Simulation summary

| Formula | Symmetry | Case | Method | Remark | Result | lab value |
|---|---|---|---|---|---|---|
| PdAg2Se | #63 | -1.5% (001) biaxial strain | HSE | - | calculated band gap 0.00 eV | - |
| Ti2TaCu | #139 | - | GGA-PBEsol | - | volume 15.6 Å³/atom | - |
| Nb4WB6 | #65 | - | r²SCAN | - | density 8.812 g/cm³; mean distance to the nearest neighbour 2.082 Å; lattice constant a 3.147 Å; lattice constant b 22.64 Å; lattice constant c 3.281 Å; mean distance from the W site to its 12 nearest neighbours 2.444 Å | - |
| Fr3RbAg4 | #47 | - | r²SCAN | - | elastic Debye temperature 94.64 K | - |
| Zr3PbC | #63 | -1.6% (010) biaxial strain | GGA-PBEsol | - | density of states within about 0.2 eV of the Fermi level 0.486 states/eV per atom; energy relative to the unstrained cell 5.585 meV/atom; mean in-plane stress, positive in tension -2.829 GPa | - |
| CoPtPdCu | P4mm | spins up-up-down | rev-vdW-DF2 | - | calculated band gap 0.00 eV | - |
| CuHf | #221 | - | r²SCAN | - | density of states within about 0.2 eV of the Fermi level 1.526 states/eV per atom; mean Fermi velocity 2.503 10⁵ m/s; largest spin moment on one atom 0.000 μB | - |
| Ag2ReF6 | #164 | - | DFT-LDA | - | net magnetic moment 0.33 μB/atom | - |
| TaNb2Mo3 | #139 | ordering with I4/mmm symmetry, 56% of pairs unlike | r2SCAN+SOC | doubtful: it includes the strain energy of another functional's geometry | energy relative to the P4/mmm order 0.441 meV/atom | - |
| NbWIr6 | #164 | - | GGA-PBEsol | - | volume 14.5 Å³/atom | - |
| Hf3Cr2C2N3 | I4mm | - | GGA-PBEsol | - | volume 10.7 Å³/atom | - |
| CuAgSn | #166 | - | vdW-DF2 | - | density of states within about 0.2 eV of the Fermi level 0.301 states/eV per atom | - |
| WAlO4 | #12 | +3% (100) biaxial strain | PET-MAD-S 1.6+D3(BJ) (machine-learned potential) | - | volume 10.1 Å³/atom | unstrained WAlO4 (C2/m): volume = 9.78 Å³/atom (diffraction) |
| La2AgPb | #225 | - | PET-OMAD-S (machine-learned potential) | - | elastic constant C11 51.31 GPa; elastic constant C12 52.26 GPa; elastic constant C44 13.44 GPa | - |
| K2PbCl4 | C2/m | - | HSE | - | volume 32.4 Å³/atom | - |
| MgSc2Fe | #123 | +2% biaxial strain in (001), no Poisson relaxation | DFT-LDA | doubtful | mean Fermi velocity 3.276 10⁵ m/s | - |
| Mg2CdI6 | #12 | under 4 GPa pressure | rMS-RPBEl | - | mean electron effective mass 0.60 m_e | - |
| IrPtNi3Al5 | #99 | - | PBEsol+DMFT | - | largest lasting moment of a d shell in the paramagnet 0.048 μB; largest instantaneous moment of a d shell 0.942 μB; mass enhancement of the quasiparticles 1.106 | - |
| Pd5Au2Cu | #139 | +1.5% uniaxial strain parallel to [100] | r²SCAN | - | density of states within about 0.2 eV of the Fermi level 0.916 states/eV per atom; energy relative to the unstrained cell 1.450 meV/atom; uniaxial stress, positive in tension 1.870 GPa | - |
| MnPt2Ni8 | #12 | - | SevenNet-0 (machine-learned potential) | - | lowest optical phonon at the zone centre (negative if imaginary) 89.74 cm⁻¹ | - |
| 4H-GeC | P63mc | -4.5% uniaxial strain along [0001] | r²SCAN | - | mean electron effective mass 0.33 m_e | - |
| Nb4Ta3Mo2 | #164 | under 6 GPa pressure | GGA-PBEsol | doubtful | density of states within about 0.2 eV of the Fermi level 0.944 states/eV per atom | - |
| ZnSc2GeN4 | #121 | keeping the ZnIn2GeN4 lattice | GGA-PBEsol | - | mean distance to the nearest neighbour 1.977 Å; mean distance from the Sc site to its 4 nearest neighbours 2.093 Å | - |
| SiGe | R3m | - | Tersoff (force field) | - | volume 21.3 Å³/atom | - |
| Mg4La2PtLi | #38 | - | AM05 | - | volume 23.9 Å³/atom | - |
| cubic CsPbCl3 | - | -3% biaxial strain in (001), no Poisson relaxation | GGA-PBEsol | - | mean distance to the nearest neighbour 2.960 Å; shortest distance from Cs to its first shell of neighbours 3.844 Å; longest distance from Cs to its first shell of neighbours 3.904 Å | - |
| NiAuCo3In | #187 | - | TM | - | volume 13.4 Å³/atom | - |
| MgV3N | #221 | keeping the MgTi3N lattice | GGA-PBEsol | - | density of states within about 0.2 eV of the Fermi level 1.228 states/eV per atom; spin polarisation near the Fermi level -5.00 %; shear modulus (Hill average) 29.62 GPa; Young's modulus (Hill average) 80.69 GPa; elastic constant C11 116.9 GPa; elastic constant C12 87.79 GPa | - |
| HfTi5Si4 | P4/m | - | DFT-LDA | - | calculated band gap 0.00 eV | - |
| Y2Ir2Co | Immm | at 15 GPa | GGA-PBEsol | - | net magnetic moment 0.17 μB/atom | - |
| beta-PbO | - | +2% strain along [010], no Poisson relaxation | r2SCAN+rVV10 | - | calculated smallest direct gap 2.694 eV | unstrained PbO (P4/nmm): smallest direct gap = 2.84 eV (300 K, optical absorption) |
| VNO5 | #129 | - | HSE06+D3 | - | volume 10.5 Å³/atom | - |